{"formula": "TbTh2Al6", "sg": "C2/m", "xc": "DFT-r2SCAN", "mean atomic volume [Å^3/atom]": 23}
{"formula": "MgCoAlO₄", "sg": "Imma", "xc": "DFT-r2SCAN", "mean atomic volume [Å^3/atom]": 9}
{"formula": "La₂Tl", "sg": "P6₃/mmc", "xc": "DFT-PBE", "mean atomic volume [Å^3/atom]": 33}
{"formula": "sodium-doped SnSe with a dopant concentration of 10^18.8 cm⁻³, grown at 660 °C and anion share 1", "xc": "VASP (PBEsol with hybrid band edges)", "decimal logarithm of the hole number density per cubic centimetre": 19.66, "acceptor energy level [eV]": 0.00163, "common logarithm of the compensating charge per cubic centimetre": 15.64, "supersaturation expressed as a chemical potential difference [eV]": -0.470}
{"formula": "Cu₄AuSc₅O₁₀", "sg": "P6₃/mmc", "xc": "DFT-HSE06", "ρ_calc [g/cc]": 5.33, "formation energy ΔE_cp relative to the most competing phases [meV per atom]": 34}
{"formula": "orthorhombic CrB", "xc": "DFT-PBE", "ρ_calc [g/cc]": 6.25, "formation energy ΔE_cp relative to the most competing phases [meV per atom]": 10, "E_coh per atom [eV/atom]": 5.71, "total DOS at the Fermi energy [per eV per atom]": 0.69, "experiment": "density 6.05 g/cm³ (orthorhombic (ξ), pycnometry)"}
{"formula": "KBBr₄", "sg": "P4/nbm", "xc": "DFT-r2SCAN", "net magnetic moment μ [μB per atom]": 0.0}
{"formula": "paralaurionite (Pb(OH)Cl)", "case": "(001)-oriented surface", "xc": "r2SCAN+rVV10", "E_surf [J/m2]": 0.2}
{"formula": "NpO3F", "sg": "Cm", "xc": "r2SCAN+rVV10", "net magnetic moment μ [μB per atom]": 0.0}
{"formula": "Si, doped with 10^19.75 cm⁻³ Ga and 10^16 cm⁻³ P, grown at 1100 °C with 10^−4 bar of hydrogen, annealed at 600 °C", "xc": "Our DFT code (r2SCAN)", "decimal logarithm of the hole number density per cubic centimetre": 19.75, "log₁₀ solid solubility (cm⁻³)": 20.39, "supersaturation expressed as a chemical potential difference [eV]": -0.308}
{"formula": "H dissolved in Pd with a vacancy fraction of 1000 ppm at T = 130 °C", "xc": "PBE with harmonic solubility and trapping", "log10 of the apparent Sieverts constant in mol m⁻³ Pa^(−1/2)": 2.14}
{"formula": "Ca₂AlTaO₆", "sg": "R3̄", "xc": "DFT-HSE06", "theoretical band gap [eV]": 5.8}
{"formula": "LaZn3P3", "sg": "P63/mmc", "xc": "DFT-HSE06", "theoretical band gap [eV]": 0.6, "experiment": "band gap 0.4 eV (hexagonal ScAl3C3-type, powder, UV-Vis diffuse reflectance)"}
{"formula": "spinel CdSc₂S₄", "xc": "DFT-r2SCAN", "net magnetic moment μ [μB per atom]": 0.0}
{"formula": "Zr2CSb2", "sg": "R-3m", "xc": "DFT-r2SCAN", "ρ_calc [g/cc]": 6.54, "E_coh per atom [eV/atom]": 5.50, "total DOS at the Fermi energy [per eV per atom]": 0.284}
{"formula": "Al primary knock-on atom in AlAs strained by −0.3%", "xc": "VASP (LDA)", "activation energy for return [eV]": 0.556, "relaxation volume of the defect pair [Å³]": -6.61}
{"formula": "LaCu2B2C", "sg": "I4/mmm", "case": "(101) surface", "xc": "DFT-r2SCAN", "E_surf [J/m2]": 1.4}
{"formula": "ScCu₂", "sg": "I4/mmm", "xc": "DFT-r2SCAN", "ρ_calc [g/cc]": 6.42, "formation energy ΔE_cp relative to the most competing phases [meV per atom]": -6, "E_coh per atom [eV/atom]": 4.18, "total DOS at the Fermi energy [per eV per atom]": 0.36}
{"formula": "Ga₁₈In₁₈N₃₆ layer (400 nm, 3×10^17 cm^-3 doping) with Li–O defect pairs", "xc": "VASP (PBE+U)", "trap energy E_T − E_V [eV]": 0.6798, "base-10 logarithm of the SRH lifetime τ_SRH [s]": -9.57}
{"formula": "HfW", "sg": "Pm3̄m", "xc": "DFT-PBE", "formation energy per atom [eV/atom]": 0.2}
{"formula": "BaZnBr₄", "sg": "I4₁/a", "xc": "a hybrid's calculation of manganese's light (HSE06 ΔSCF on r2SCAN+U's structure, scaled to measurement)", "photon energy of Mn(II) emission [eV]": 2.27}
{"formula": "C54 TiGe2", "sg": "Fddd", "xc": "DFT-r2SCAN", "ρ_calc [g/cc]": 6.75, "formation energy ΔE_cp relative to the most competing phases [meV per atom]": 49, "E_coh per atom [eV/atom]": 4.54, "total DOS at the Fermi energy [per eV per atom]": 0.33, "experiment": "density 6.69 g/cm³ (TiSi2 type, X-ray)"}
{"formula": "type-B NiSi₂/Si interface at a doping concentration of 3 × 10²⁰ cm⁻³", "xc": "DFT-PBEsol", "W_sep [J/m2]": 2.64, "depth of the Fermi energy within the bands of the slab itself [eV]": 0.00}
{"formula": "YbPtGe(100) surface", "sg": "Pnma", "xc": "r2SCAN+rVV10", "work function φ [eV]": 2.5}